{"formula": "rhombohedral In2TeN", "sg": "R-3m, No. 166", "xc": "SevenNet-0 (machine-learned potential)", "cell volume per atom [Å^3/atom]": 21.4}
{"formula": "GeSc2Se2Te2", "sg": "I-4m2", "case": "-1.6% biaxial strain in the (001) plane", "xc": "SevenNet-l3i5 (machine-learned potential)", "cell volume per atom [Å^3/atom]": 25.9}
{"formula": "AlBN2", "sg": "P3m1", "xc": "DFT-PBEsol", "cell volume per atom [Å^3/atom]": 8.2}
{"formula": "spinel cobalt(II,III) sulfide", "case": "-0.8% [001] uniaxial strain", "xc": "PET-MAD-S 1.6 (machine-learned potential)", "cell volume per atom [Å^3/atom]": 14.0, "lab value": "unstrained Co3S4 (Fd-3m): volume = 14.91 Å³/atom (diffraction)"}